Simulation summary

crystal; symmetry; case; method; remark; result; measured
Sc₂O₂Se; I4/mmm; -; LDA; without LO-TO splitting; highest Γ-point phonon frequency 627 cm^-1; -
BeBr2; Ibam; +3% uniaxial strain along [001]; PBE+D3(BJ); -; "lowest ω_opt(Γ) (< 0 if imaginary) 50.41 cm^-1; mean clamped-ion dielectric constant 3.090; isotropically averaged refractive index n(λ → ∞) 1.758"; -
NiRuSi; F4̄3m; -; r²SCAN; -; lowest ω_opt(Γ) (< 0 if imaginary) 221.4 cm^-1; -
MoSeTe; -; two-dimensional structure; HSE06@PBE; -; electron affinity 3.49 eV; -
Be₃HgS₂Se₂; Pmm2; (010) in-plane biaxial strain of +2%; r²SCAN; -; atomic volume 18.9 Å3/atom; -
Mg₇HgTe₈; Pm; -; SevenNet-0 (machine-learned potential); without LO-TO splitting; highest Γ-point phonon frequency 259 cm^-1; -
SnGeSi₄; P3m1; -; LDA; -; lowest ω_opt(Γ) (< 0 if imaginary) 62.31 cm^-1; -
HfTiN2; Pmmn; -1.5% biaxial strain in the (001) plane; PET-OMat-S (machine-learned potential); -; "E_strain 7.861 meV/atom; average of the two in-plane principal stresses (tension taken as positive) -7.973 GPa"; -
Zr3Si5C8; P3m1; +1% uniaxial strain along [0001]; r²SCAN; -; harmonic average of the effective mass of holes over crystal directions 0.388 m0; -
Ni₆Pd₃PtCo₂; Pmm2; -; PBE; -; total magnetic moment per atom 0.76 μB per atom; -
calcite-type gallium borate; -; biaxially strained by +2.4% in the (0001) plane, cell otherwise fixed; PBEsol; -; effective mass of electrons 0.51 m0; -
ZnSnSSe; P6̄m2; under an applied pressure of 4 GPa; rev-vdW-DF2; -; atomic volume 24.9 Å3/atom; -
NbVO4; I41md; -4.5% uniaxial strain along [001]; HSE06; -; maximum local spin moment 1.403 μ_B; -
GaSc₅YN₇; Cm; biaxially strained by +2.4% in the (001) plane, cell otherwise fixed; PBEsol; doubtful: the gap is so narrow that the bands may be inverted; harmonic average of the effective mass of holes over crystal directions 0.432 m0; -
Li4NaF5; I4/mmm; -; mBJ; doubtful; harmonic average of the effective mass of holes over crystal directions 3.247 m0; -
W₃Ta₂N₅; Cm; (010) in-plane biaxial strain of +3%; MACE-MPA-0 (machine-learned potential); -; "E_strain 33.05 meV/atom; average of the two in-plane principal stresses (tension taken as positive) 16.29 GPa"; -
ScInN₂; P3m1; -; HSE06; -; calculated direct gap Eg,dir 1.712 eV; -
Si₄Ge₃C; P4̄3m; (001) in-plane biaxial strain of +1.5%; r²SCAN; -; "density 3.870 g/cc; average distance from each atom to its closest neighbor 2.166 angstrom; shortest C–neighbor distance in the first coordination shell 2.040 angstrom; distance from carbon to the furthest atom in its first coordination sphere 2.040 angstrom; relative change in the (001) interplanar spacing -1.067 %"; -
SnGeSi₆; R3m; -; GFN1-xTB (tight binding); without LO-TO splitting; highest Γ-point phonon frequency 453 cm^-1; -
Cd₆SSe₂Te₃; C2/m; -; rev-vdW-DF2; doubtful: it includes the strain energy of another functional's geometry; formation energy -0.37 eV atom⁻¹; -
SrMgFeH6; F-43m; on the lattice of CaMgFeH6; HSE06; -; calculated direct gap Eg,dir 4.070 eV; -
Sn2Si3C2Ge3; R3m; -1.2% biaxial strain in the (0001) plane; PBEsol; -; atomic volume 18.7 Å3/atom; -
strontium chloride; Pnnm; -; GW (G₀W₀@PBE); -; calculated band gap Eg 7.99 eV; SrCl2 (Fm-3m): band gap = 7.5 eV
cesium strontium chloride; Cm; -1.5% uniaxial strain parallel to [100]; PBEsol; doubtful; distance from cesium to the furthest atom in its first coordination sphere 4.303 angstrom; -
Ni2B; I4/mcm; -; r²SCAN; -; average DOS within approximately ±0.2 eV of the Fermi level 0.545 states/eV per atom; -
Zn₅CdS₆; P3m1; -; PBE+D3(BJ); -; harmonic average of the effective mass of holes over crystal directions 0.607 m0; -
NbN; Fm-3m; -; PW91; -; average DOS within approximately ±0.2 eV of the Fermi level 0.531 states/eV per atom; -
MnFe5Ni6; P4/mmm; -2% biaxial strain in the (001) plane; PBEsol; -; "average DOS within approximately ±0.4 eV of the Fermi level 0.972 states/eV per atom; spin polarization ratio near the Fermi energy -4.97 %; maximum local spin moment 2.459 μ_B; average of the two in-plane principal stresses (tension taken as positive) -6.609 GPa"; -
tungsten disulfide; P6₃/mmc; (0001) in-plane biaxial strain of -1.2%; PBE+D3(BJ); -; "lowest ω_opt(Γ) (< 0 if imaginary) 30.68 cm^-1; mean clamped-ion dielectric constant 11.53; isotropically averaged refractive index n(λ → ∞) 3.396"; "unstrained WS2 (3R, R3m): electronic permittivity = 6.8 (along c, from reflectance at 0.83 um, at liquid-nitrogen temperature); unstrained WS2 (layered, uniaxial, P63/mmc): refractive index = 2.44 (at 1550 nm, along c, spectroscopic ellipsometry)"
GaY₄Sb; R3̄m; -; LDA; -; calculated band gap Eg 0.00 eV; -
ferroselite (iron diselenide); -; -; B3LYP; -; calculated direct gap Eg,dir 2.507 eV; -
In2AsSb; P3m1; -; RPBE; -; atomic volume 33.8 Å3/atom; -